Calculated properties

PET-MAD-S 1.6 (machine-learned potential) gives alpha-titanium in P63/mmc, no. 194 (under biaxial strain of +1.2% in the (10-10) plane) a volume of 17.7 Å^3/atom. Measurements on unstrained Ti (P63/mmc) find a volume of 17.66 Å³/atom (diffraction). HSE03+SOC predicts that CoCuSn2 in P-3m1, no. 164 has a volume of 17.6 Å^3/atom. DFT (PBEsol) gives LaAuOS in P4/nmm, no. 129 a volume of 17.8 Å^3/atom. hybrid DFT (HSE06) gives K2BrClF2 in I4mm, no. 107 a volume of 24.0 Å^3/atom. DFT-LDA gives TaFeIr2 in I-4m2 (remark: not the ground state; doubtful) a volume of 13.7 Å^3/atom. DFT (PBEsol) gives ordered Al0.5Ga0.5N in Cmmm, no. 65 a volume of 11.4 Å^3/atom. DFT (PBEsol) predicts that moncheite (platinum ditelluride) has a volume of 24.2 Å^3/atom. When it is measured, the volume is 24.43 Å³/atom (diffraction). hybrid DFT (HSE06) predicts that CaB2ZrS3O3 in P1, no. 1 has a volume of 15.4 Å^3/atom. DFT (r2SCAN) gives HfTaNbC3 in Imm2, no. 44 (uniaxially strained by -0.5% along [100]) a volume of 11.5 Å^3/atom. DFT-LDA gives YNiHgGe2 in I-4m2, no. 119 (under biaxial strain of +0.75% in the (001) plane) a volume of 17.8 Å^3/atom. DFT (r2SCAN) gives ZnPt2In in Pmm2, no. 25 a volume of 16.0 Å^3/atom. DFT (r2SCAN) predicts that Ge2BiSbTe5 in Cm, no. 8 has a volume of 32.7 Å^3/atom.